* As4LaPd4Sr (C2/m), (010) surface, 8.6 Å thick film: GGA-PBE work function φ 3.63 eV
* NbSi4Ti (Amm2), (010) surface, 7.1 Å thick film: GGA-PBE average distance from each atom to its closest neighbor 2.477 angstrom, separation of the film's two opposite outermost atomic planes 5.853 angstrom, shortest nearest-neighbor distance 2.362 angstrom
* AlAs2Ga3P2 (Fmm2): GFN1-xTB (tight binding) average volume per atom 22.7 Å3/atom
* CsErS4 (P4/nbm): GGA-PBEsol (remark: not the ground state) density 4.882 g/cc, average distance from each atom to its closest neighbor 2.453 angstrom, lattice parameter a 5.834 angstrom, unit cell dimension c 8.562 angstrom, average S nearest-neighbor distance 2.097 angstrom
* marcasite-type ruthenium ditelluride (Pnnm): PET-OMAD-S (machine-learned potential) ΔE_f -0.31 eV per atom; vs lab value: RuTe2 (pyrite type, Pa-3): formation enthalpy -179 kJ/mol (298 K)
* ordered SnS1.5Se0.5 (Ima2), P-for-Se substitution (PSe), 1-in-4 replacement: PBE+D3 calculated largest energy gap near the Fermi level 0.448 eV, calculated HOMO-LUMO energy gap ΔE_HL 0.000 eV
* YSc2N3 (Cmcm), (001) surface, 9.3 Å film: r2SCAN+D3(BJ)-ATM electron affinity 2.79 eV
* Mg5O6Zn (P31m): GGA-PBE average volume per atom 12.2 Å3/atom
* L12 Au3Ag (Pm-3m), Pb substituting for Ag, 1 in 8: r²SCAN lattice parameter a 4.145 angstrom, doped-site bond distance d_avg, averaged over the 12 nearest neighbours 3.002 angstrom, per-atom volume change ΔV/V_0 1.841 %
* GeMg4O8Si (P3m1), neutral Si-on-Mg antisite defect (SiMg) (site 1 of 2), supercell of 28 atoms: PBE0@PBE (remark: doubtful) calculated largest energy gap near the Fermi level 2.747 eV
* ferroelectric LiNbO3 (R3c): r²SCAN calculated minimum direct energy gap 3.999 eV; vs lab value: smallest direct gap 4.0 eV (single crystal, 298 K, direct transition)
* B2MgS6Sr2 (C2/m), (100) surface, 4.8 Å thick film: GGA-PBEsol electron affinity 2.42 eV
* Na3Cl2I (P-3m1), S substituting for I, 1 in 4: GGA-PBE lattice parameter a 4.135 angstrom, unit cell dimension c 10.41 angstrom, doped-site bond distance d_avg, averaged over the 6 nearest neighbours 2.968 angstrom, per-atom volume change ΔV/V_0 -3.682 %
* InGa4As5 (R3m), (11-20) surface, 8.1 Å film: HSEsol ionisation energy 5.38 eV
* SrHfZn2Cd2Sb4 (P2/m): GGA-PBEsol average volume per atom 24.7 Å3/atom
* O2SrZr (R3m): WC (remark: doubtful: it includes the strain energy of another functional's geometry) ΔE_f -2.48 eV per atom
* LaNiBN (P4/nmm): RPBE (remark: doubtful: it includes the strain energy of another functional's geometry) ΔE_f -0.87 eV per atom
* HfS2, sheet: LDA electron affinity 5.42 eV
* alpha-germanium monoselenide (Pnma): rVV10 lattice parameter a 11.27 angstrom, unit-cell parameter b 3.945 angstrom, unit cell dimension c 4.511 angstrom, density 5.020 g/cc, average distance from each atom to its closest neighbor 2.617 angstrom, mean layer spacing 5.636 angstrom; vs lab value: a = 10.833, b = 3.836, c = 4.395 Å (orthorhombic alpha-GeSe, single crystal, 250.7 K, Pnma setting, single-crystal XRD, on the paper's own axes), density 5.52 g/cm³ (orthorhombic)
* InAlSb2 (I-42d), neutral In-on-Sb antisite, 32-atom cell, from the pure elements: r²SCAN (remark: doubtful: it includes the strain energy of another functional's geometry) defect formation energy 1.56 eV
* AsPS6V2 (Cm): PBE+D3(BJ) mean layer spacing 6.080 angstrom
* gallium(III) phosphide (R-3m), (11-20) surface, 3.9 Å thick film: PBE0@PBE calculated minimum direct energy gap 2.208 eV; vs lab value: bulk GaP (zincblende, F-43m): smallest direct gap 2.78 eV (300 K, at zone centre)
* Bi2GeTe4, two-dimensional structure: GGA-PBEsol (remark: doubtful) ionisation energy 5.19 eV
* TaNO (C2/m), (110) surface, 3.7 Å film: GGA-PBEsol average distance from each atom to its closest neighbor 1.907 angstrom, separation of the film's two opposite outermost atomic planes 2.960 angstrom, shortest nearest-neighbor distance 1.858 angstrom